{"compound": "Zn6Au3La2", "space_group": "P31m", "method": "r2SCAN", "lattice constant a [Å]": 7.705, "lattice constant c [Å]": 4.294}
{"compound": "TiS3", "space_group": "P2_1/m", "system": "Co incorporated on the S sublattice (CoS) (site 3 of 3), 1/24 substitution", "method": "HSE06", "theoretical widest gap near the Fermi level [eV]": 0.562, "theoretical gap between filled and empty levels [eV]": 0.562, "net spin moment of the cell [μB]": 1, "largest spin moment on one atom [μB]": 1.963, "lab value": "undoped TiS3 (P21/m): band gap 0.9 eV (77 K, photocurrent spectroscopy)"}
{"compound": "AuSr8P5", "space_group": "I-4", "system": "O incorporated on the P sublattice (OP) (site 2 of 2), 1/10 substitution", "method": "MACE-MPA-0 (machine-learned potential)", "substitution energy [eV]": -2.24}
{"compound": "inverse Heusler AlCoFe2", "system": "(110) surface plane, 6.0 Å slab", "method": "optB88-vdW", "remark": "doubtful: it includes the strain energy of another functional's geometry", "surface energy [J/m²]": 2.48}
{"compound": "V2Mn3Al", "space_group": "P4/mmm", "system": "Ni substituting for Mn (next to 6 Mn and 8 V), 1 in 12", "method": "SevenNet-l3i5 (machine-learned potential)", "substitution energy [eV]": -0.01}
{"compound": "Ni2Co3Fe2", "system": "(100) film, thickness t ≈ 8 Å (ordered-cell indices), Ru substitution at the outermost Fe sites", "method": "r2SCAN", "density of states within about 0.2 eV of the Fermi level [states/eV per atom]": 0.752, "spin polarisation near the Fermi level [%]": -64.23, "largest spin moment on one atom [μB]": 2.997}
{"compound": "La4Ag3AuSi4", "space_group": "Imm2", "method": "r2SCAN", "elastic Debye temperature [K]": 294.9}
{"compound": "Sr3CaZn4O8", "space_group": "Pm", "method": "vdW-DF-cx", "remark": "doubtful: it includes the strain energy of another functional's geometry", "formation energy [eV per atom]": -2.38}
{"compound": "MnNi5", "space_group": "Cmmm", "system": "(100) surface, 3.5 Å film", "method": "PBEsol+DMFT", "largest lasting moment of a d shell in the paramagnet [μB]": 4.009, "largest instantaneous moment of a d shell [μB]": 4.077}
{"compound": "Al2SiTe", "space_group": "I-42d", "method": "PBEsol", "remark": "without LO-TO splitting", "highest zone-center phonon frequency [cm⁻¹]": 464}
{"compound": "Cu4Au", "space_group": "Immm", "system": "(010) surface plane, 7.1 Å slab", "method": "BEEF-vdW", "density of states within about 0.2 eV of the Fermi level [states/eV per atom]": 0.294}
{"compound": "BaPt4Al4", "space_group": "I4/m", "system": "(100) surface, 8.7 Å film", "method": "r2SCAN", "work function [eV]": 4.29}
{"compound": "Fe10ZrSi2", "space_group": "C2/m", "system": "neutral N interstitial (N_{i}), 26-atom cell, μ_i = μ_i(pure element)", "method": "r2SCAN+rVV10", "remark": "doubtful: it includes the strain energy of another functional's geometry", "formation energy [eV]": 0.35}
{"compound": "SrBaNCl", "space_group": "R3m", "system": "(11-20) surface plane, 7.9 Å slab", "method": "HSE06", "ionization potential [eV]": 2.71}
{"compound": "Co2Ga2Sn", "space_group": "P-3m1", "system": "neutral Ga-on-Co antisite, 30-atom cell, from the pure elements", "method": "r2SCAN", "remark": "doubtful: it includes the strain energy of another functional's geometry", "formation energy [eV]": 0.52}
{"compound": "BiAlSr2O6", "space_group": "I4/m", "system": "(100) surface plane, 11.1 Å slab", "method": "PBEsol", "ionization potential [eV]": 5.79}
{"compound": "Al3Ga3P2As4", "space_group": "Pmm2", "system": "Ge incorporated on the Ga sublattice (GeGa) (next to 3 As and 1 P), 1/6 substitution", "method": "PBEsol+D3(BJ)", "theoretical widest gap near the Fermi level [eV]": 0.764, "theoretical gap between filled and empty levels [eV]": 0.000}
{"compound": "ordered YCuGe0.5Sn0.5", "space_group": "P3m1", "method": "r2SCAN", "formation energy [eV per atom]": -0.70}
{"compound": "TaNa2RbSe4", "space_group": "I-42m", "system": "(100) surface plane, 11.3 Å slab", "method": "PET-MAD-S 1.6 (machine-learned potential)", "surface energy [J/m²]": 0.23}
{"compound": "ordered Mg0.25Cd0.75Te", "space_group": "Amm2", "system": "Cu incorporated on the Cd sublattice (CuCd) (site 1 of 2), 1/12 substitution", "method": "r2SCAN", "lattice constant a [Å]": 4.557, "lattice constant b [Å]": 9.198, "lattice constant c [Å]": 13.04, "mean distance from the doped site to its 4 nearest neighbours [Å]": 2.601, "change in volume per atom [%]": -2.090}
{"compound": "W11V5", "space_group": "P4/mmm", "system": "neutral missing vanadium atom (Va_{V}) (site 1 of 3), vanadium-rich, 32 atoms/cell", "method": "SOGGA", "remark": "doubtful: it includes the strain energy of another functional's geometry", "formation energy [eV]": 4.68}
{"compound": "Ru3TiSc2Si3", "space_group": "Amm2", "system": "(010) surface plane, 11.6 Å slab", "method": "MACE-MPA-0 (machine-learned potential)", "surface energy [J/m²]": 2.05}
{"compound": "Sc5RhAu4", "space_group": "P4/mmm", "system": "(110) surface, 7.0 Å film", "method": "r2SCAN+SOC", "remark": "doubtful: it includes the strain energy of another functional's geometry", "surface energy [J/m²]": 1.25}
{"compound": "TiErSi", "space_group": "P4/nmm", "system": "(100) surface plane, 4.0 Å slab", "method": "r2SCAN", "net magnetic moment [μB per atom]": 1.44}